Q: What does HSE03 give for AgI [F-43m]?
A: The calculated bandgap is 2.28 eV.
In experiments on it, the band gap is 2.8 eV (zincblende).

Q: What does GW (G₀W₀@PBE) give for rock-salt strontium monosulfide (+3% (111) biaxial strain)?
A: The calculated bandgap is 3.90 eV.
Experiment gives unstrained SrS (Fm-3m) a band gap of 4.1 eV.

Task: estimate the PBE0 result for cadmium lead sulfide (CdPbS2) [P-4m2].
Answer: calculated bandgap 2.43 eV

Task: estimate the PBEsol result for potassium lanthanum sulfide [R-3m].
Answer: calculated bandgap 2.54 eV
Experimentally, KLaS2 (R-3m) has a band gap of 3.82 eV (doped, band edge in photoluminescence excitation).

Task: estimate the PBE+D3 result for cubic perovskite caesium cadmium fluoride.
Answer: calculated bandgap 3.24 eV

Task: estimate the HSE06@PBE result for Mg3STe2 [I-4m2].
Answer: calculated bandgap 2.91 eV

Q: What does HSE06@PBE give for villiaumite (sodium fluoride)?
A: The calculated bandgap is 8.44 eV.
Measurements on it find a band gap of 11.5 eV.

Q: What does r2SCAN+rVV10 give for Sc2PC2 [I4/mmm] (on the lattice of Sc2BC2)?
A: The calculated bandgap is 0.00 eV.

Q: What does PBE give for cobalt monosilicide [P213] (at the lattice parameters of OsSi)?
A: The calculated bandgap is 0.00 eV.

Task: estimate the GLLB-SC result for AlGeHSr [P3m1].
Answer: calculated bandgap 1.55 eV

Task: estimate the GW (G₀W₀@PBEsol) result for wurtzite BeO [P63mc] (-1% biaxial strain in the (0001) plane).
Answer: calculated bandgap 10.57 eV
Measurements on unstrained BeO (P63mc) find a band gap of 10.59 eV (ground-state structure, not zinc-blende; at Γ).

Q: What does revPBE give for MgPb2S2Se [P-3m1]?
A: The calculated bandgap is 0.36 eV.

Task: estimate the HSE06+D3(BJ) result for CdHgSe2 [P3m1].
Answer: calculated bandgap 0.58 eV

Task: estimate the HSEsol result for double perovskite barium indium tantalate.
Answer: calculated bandgap 5.77 eV

Q: What does HSE06@PBE give for calcium mercury oxide (CaHgO2) [R-3m]?
A: The calculated bandgap is 3.93 eV.

Q: What does B3LYP give for 2H-stannic sulfide?
A: The calculated bandgap is 2.44 eV.
When it is measured, the band gap is 2.2 eV (298 K, direct).

Task: estimate the SCAN result for ordered In0.5Al0.5P [P3m1] (-1.5% (0001) biaxial strain).
Answer: calculated bandgap 1.61 eV
Experimentally, In0.5Al0.5P (alloy, F-43m) has a smallest direct gap of 2.61 eV (film, 6e+17 carriers per cm³, p-type cladding layer in laser structure, photoreflectance).

Task: estimate the HSE06 result for LiAlSi [F-43m] (+2% biaxial strain in the (110) plane, other dimensions held).
Answer: calculated bandgap 0.47 eV

Task: estimate the GW (G₀W₀@PBE) result for BrCl2Cs3 [P-3m1].
Answer: calculated bandgap 7.29 eV

Q: What does LDA give for ordered Sn0.5Ge0.5O2 [I41/a]?
A: The calculated bandgap is 1.51 eV.

Q: What does LAK give for ordered GeS0.5Te0.5 [R-3m] (remark: doubtful: the gap is so narrow that the bands may be crossed or inverted)?
A: The calculated bandgap is 0.14 eV.

Task: estimate the PBE result for ordered HgS0.5Te0.5 [R3m].
Answer: calculated bandgap 0.00 eV

Task: estimate the TPSS result for CaI2 [Pnnm].
Answer: calculated bandgap 3.77 eV
When CaI2 (P-3m1) is measured, the band gap is 6.0 eV.

Q: What does PBEsol give for LiGaSi [F-43m] (remark: doubtful: the gap is so narrow that the bands may be crossed or inverted)?
A: The calculated bandgap is 0.06 eV.

Q: What does HSE06 give for ordered AlAs0.5Sb0.5 [P-4m2] ([001] axis strained uniaxially by +2.4%)?
A: The calculated bandgap is 1.41 eV.

Task: estimate the optB88-vdW result for MgSnO3 [R-3] (on the lattice of MgTiO3).
Answer: calculated bandgap 3.46 eV
Experimentally, MgSnO3 (phase not stated) has an optical gap of 3.38 eV (film, direct allowed, spray-deposited from 1:1 Mg:Sn solution, annealed at 500 C, Tauc plot).

Task: estimate the PBE0@PBE result for antifluorite Rb2S [Fm-3m] (-0.8% biaxial strain in the (001) plane).
Answer: calculated bandgap 3.77 eV

Q: What does PBE give for D022 NbPd3?
A: The calculated bandgap is 0.00 eV.

Task: estimate the GW (G₀W₀@PBE) result for rock-salt PbSe [Fm-3m] (-2% uniaxial strain along [001]).
Answer: calculated bandgap 0.52 eV
When unstrained PbSe (cubic, Fm-3m) is measured, the band gap is 0.27 eV (300 K).

Task: estimate the HSE06@PBE result for rutile GeO2 [P42/mnm] (+0.5% biaxial strain in the (001) plane).
Answer: calculated bandgap 3.35 eV
Experiment gives unstrained GeO2 (rutile, P42/mnm) an optical gap of 5.35 eV (direct-allowed transition).

Q: What does HSE06@PBE give for C [Fd-3m] (at 10 GPa)?
A: The calculated bandgap is 5.34 eV.
Measurements on C (diamond, Fd-3m) find a band gap of 5.45 eV (undoped).

Task: estimate the r2SCAN result for titanium chromium carbide (TiCrC2) [R-3m].
Answer: calculated bandgap 0.00 eV